As measured, Ce2O2Te (I4/mmm) has a = 4.071, c = 12.904 Å (diffraction). With PBE, we obtain for Ce2O2Te [#139] a unit-cell edge length a of 4.050 Å, a cell parameter along the c axis of 12.87 Å, a density of 6.923 g cm⁻³, a nearest-neighbor distance averaged over all atoms of 2.584 Å and a min. internuclear distance of 2.354 Å.

Calculations on N-site O (O_N) (next to 1 Ge and 3 Zn) in ZnGeN2 [#160] (under -0.8% of biaxial strain in the (0001) plane (on the ordered crystal's own axes), 1 in 14) with PBEsol yield a unit-cell edge length a of 3.158 Å, a cell parameter along the c axis of 15.86 Å, an average nearest-neighbor distance at the 4-coordinate dopant site of 1.996 Å and an atomic volume change ΔΩ/Ω_0 of 0.283 %.

With PBE, we obtain for Au3CuSn4 [#164] a unit-cell edge length a of 4.365 Å and a cell parameter along the c axis of 10.99 Å.

With PBEsol, we obtain for ordered AlP0.2Sb0.2As0.6 [#1] a unit-cell edge length a of 4.056 Å, a unit-cell parameter b of 5.716 Å and a cell parameter along the c axis of 10.74 Å.

Calculations on Si substituting for N in Cs4NCl [P-43m] (1 in 4) with PBEsol yield a unit-cell edge length a of 7.342 Å, an average nearest-neighbor distance at the 4-coordinate dopant site of 3.510 Å and an atomic volume change ΔΩ/Ω_0 of 7.149 %.

Calculations on Pb-site Ge (Ge_Pb) in rock salt PbSe (1 in 16) with r²SCAN yield a unit-cell edge length a of 6.169 Å, an average nearest-neighbor distance at the 6-coordinate dopant site of 3.021 Å and an atomic volume change ΔΩ/Ω_0 of -0.449 %.

With PBEsol, we obtain for Au substituting for Pd in PtPdSi2 [P21/m] (under -3% of biaxial strain in the (010) plane (on the ordered crystal's own axes), 1 in 8) a unit-cell edge length a of 5.376 Å, a unit-cell parameter b of 3.714 Å, a cell parameter along the c axis of 5.799 Å, an average nearest-neighbor distance at the 10-coordinate dopant site of 2.668 Å and an atomic volume change ΔΩ/Ω_0 of 0.758 %.

Calculations on ordered Hf0.25Zr0.25Ti0.5O2 [#35] with PBEsol yield a unit-cell edge length a of 6.664 Å, a unit-cell parameter b of 6.673 Å and a cell parameter along the c axis of 6.178 Å.

With PBEsol, we obtain for Hf3TaTi4Si8 [Pm] a unit-cell edge length a of 5.074 Å, a unit-cell parameter b of 3.664 Å and a cell parameter along the c axis of 13.46 Å.

With PBE+D3(BJ), we obtain for ordered In0.5Ga0.5S0.125Se0.875 [#156] a unit-cell edge length a of 3.870 Å and a cell parameter along the c axis of 32.62 Å.

With PBEsol, we obtain for HfTi3O8 [Cmmm] a unit-cell edge length a of 6.565 Å, a unit-cell parameter b of 6.606 Å and a cell parameter along the c axis of 6.041 Å.

With PBEsol, we obtain for Al-site Ge (Ge_Al) (site 1 of 3) in Al2O3 [#148] (6.25% Ge) a unit-cell edge length a of 4.859 Å, a cell parameter along the c axis of 13.52 Å, an average nearest-neighbor distance at the 6-coordinate dopant site of 2.048 Å and an atomic volume change ΔΩ/Ω_0 of 2.396 %.